DFT results

compound  symmetry  case  theory  ΔHf [eV/atom]  measured
tetragonal CsAgCl₂  -  -  r2SCAN meta-GGA  -1.46  -
K₂C₂O₅  C2  -  r2SCAN meta-GGA  -1.75  -
LaMnSi2  Cmcm  -  r2SCAN meta-GGA  -0.66  -
Mn₅F₁₄  P1̄  -  r2SCAN+U  -2.78  -
La₂ZnAs₄  P4̄m2  -  r2SCAN meta-GGA  -1.08  -
CuNiF₄  I4₁md  -  r2SCAN+U  -2.06  -
SbPO₄  P2₁/m  -  HSE06 hybrid DFT  -1.94  -
FeTaSe₃  C2/m  -  r2SCAN+rVV10  -0.70  -
Gd2SnS5  Pbam  -  r2SCAN meta-GGA  -1.66  -
Cs₃VO₄  Fmm2  without spin polarization  r2SCAN+U  -2.25  -
ScGeTe  P4/nmm  -  r2SCAN meta-GGA  -0.86  -
Fe₇Be₅Si₇  I4mm  -  r2SCAN meta-GGA  -0.25  -
MgNi₁₁H₆  P31m  -  DFT (PBE)  -0.03  -
LaFeNi₄  P6₂22  -  r2SCAN meta-GGA  -0.18  LaFeNi4 (CaCu5 type, P6/mmm): formation enthalpy -129.7 kJ/mol (298 K, calorimetry)
La3Ru2Si3  Cmcm  -  r2SCAN meta-GGA  -0.75  -
HfCo₅  F4̄3m  -  r2SCAN meta-GGA  -0.12  -
Sr2ZnAs2  Ibam  -  r2SCAN meta-GGA  -1.15  -
LiNiO2  Pna21  -  r2SCAN+U  -1.34  LiNiO2 (R-3m): formation enthalpy -593.2 kJ/mol, or -1.537 eV/atom (powder, 298 K, high-temperature oxide melt drop solution calorimetry)
LaFe₃Co₂  P6/mmm  -  DFT (PBE)  0.02  -
Nb₆RhIr  Pm3̄  -  r2SCAN meta-GGA  -0.40  -
Ta4Ge2B3  P63/mcm  -  r2SCAN meta-GGA  0.10  -
CrVTe₄  P2/m  -  r2SCAN meta-GGA  -0.44  -
Sc2Mn3Co  C2/m  -  r2SCAN meta-GGA  -0.16  -
NaBrF2  R-3m  -  r2SCAN+rVV10  -1.80  -